Calculated properties

With r²SCAN+rVV10, we obtain for cubic cesium tin trichloride a volume of 33.7 Å3/atom. In experiments on it, the volume is 33.35 Å³/atom (diffraction).
Calculations on zinc cyanamide in I-42d with DFT (r2SCAN) yield a volume of 13.1 Å3/atom. As measured, it has a volume of 13.16 Å³/atom (293 K, diffraction).
Calculations on YScCl3 in C2/m with HSEsol yield a calculated smallest valence-to-conduction band separation at the same k-point of 1.12 eV and a volumetric mass density of 3.42 g/cm3.
Calculations on cobalt(II) telluride in P6_3/mmc with linear response in PBEsol yield a total EPC strength of 0.36.
With DFT (PBE), we obtain for RbBa2CrTe4Br in I4/mcm a largest atomic magnetic moment of 2.13 Bohr magnetons, a μ_0M_s of 0.07 T, a magnitude of the spin polarisation P at the Fermi energy of 100 % and a min(E_non-FM) − E_FM of 1 meV per magnetic atom.
With r²SCAN+U, we obtain for NiCoAlO4 in P4_122 a formation energy of -1.98 eV atom⁻¹.
With DFT (r2SCAN), we obtain for ScBe4Al in F-43m a shear modulus G of 43 GPa and a Young's modulus (Y) of 113 GPa.
Calculations on Lu2Sc3Cu5Ge5 in R3m with DFT (r2SCAN) yield a volumetric mass density of 7.57 g/cm3, a formation energy with respect to competing phases of 26 meV/atom and a total density of states (TDOS) at E_F of 0.12 per eV per atom.
With DFT (PBE), we obtain for BeB2O4 in P2_1 a formation energy of -2.43 eV atom⁻¹.
With DFT (r2SCAN), we obtain for LuTiSn in I4/mmm a largest atomic magnetic moment of 1.14 Bohr magnetons, a μ_0M_s of 0.30 T, a magnitude of the spin polarisation P at the Fermi energy of 54 % and a min(E_non-FM) − E_FM of 42 meV per magnetic atom.
Calculations on RaBaTi2S6 in P3m1 with hybrid DFT (HSE06) yield a calculated band gap of 0.85 eV.
With DFT (r2SCAN), we obtain for Lu4IrAu3 in Pm (spin polarization neglected) a formation energy of -0.95 eV atom⁻¹.
Calculations on ScNbAs2 in P6_3/mmc (spin polarization neglected) with DFT (r2SCAN) yield a bulk modulus B_0 of 123 GPa.
Calculations on Cs2PuF6 in P-3m1 with DFT (r2SCAN) (remark: the magnetic order is undecided) yield a largest atomic magnetic moment of 3.51 Bohr magnetons, a μ_0M_s of 0.25 T and a min(E_non-FM) − E_FM of 0.0 meV per magnetic atom.
Calculations on MgAl2Se4 spinel with DFT (r2SCAN) yield a formation energy of -1.12 eV atom⁻¹.
With hybrid DFT (HSE06), we obtain for K2NaLaAs2 in Ibam a calculated smallest valence-to-conduction band separation at the same k-point of 1.66 eV.